Calculated properties

DFT (r2SCAN) run on tetragonal BrCa3Cl2P (P4/mmm) finished: heat of formation = -2.22 eV per atom
HSE06, with the vacuum from r2SCAN+rVV10 run on rhombohedral Br6Na2Zr (0001) surface (R-3), against: CdTe finished: ionization energy I from DFT-HSE06 = 7.89 eV, HSE06 electron affinity = 4.05 eV
DFT (r2SCAN) run on orthorhombic S2Si finished: heat of formation = -0.76 eV per atom; vs observed: formation enthalpy = -250 kJ/mol (298 K, thermochemical tables)
DFT (r2SCAN) run on orthorhombic AuGa (011) surface (Pnma) finished: work function = 4.37 eV
HSE (33% exact exchange) run on cubic GaN doped with magnesium to a concentration of 10^15 cm⁻³ and grown at 750 °C and anion share 1 finished: acceptor depth = 0.351 eV
PBEsol run on SiC: 4H-SiC with 3 N added and 1 C removed, structure 8aca80 finished: E_rel (start = 0) = -1.11 eV
DFT-PBE run on tetragonal CsPb2Y2 (001) surface (I4/mmm) finished: surface energy = 0.13 J/m^2
rev-vdW-DF2 run on TaS2 (P63mc) finished: atomic volume = 19.5 Å3/atom; vs observed: TaS2 (Fmm2): volume = 35.06 Å³/atom (diffraction)
DFT (r2SCAN) run on triclinic Li4MoO5 (P-1) finished: electron self-trapping energy = 0.78 eV, self-trapped electron level depth = 1.82 eV, Mo-centered electron polaron level depth = 1.82 eV
DFT (r2SCAN) run on F|Ge2|F at +1.6% strain with 5×10¹² electrons per cm² finished: Stark shift of Eg = -9 meV
DFT (r2SCAN) run on tetragonal CuNb2Ti2Zn (P4mm) finished: heat of formation = -0.09 eV per atom
BEEF-vdW run on LaPtGa (Pnma) finished: heat of formation = -1.03 eV per atom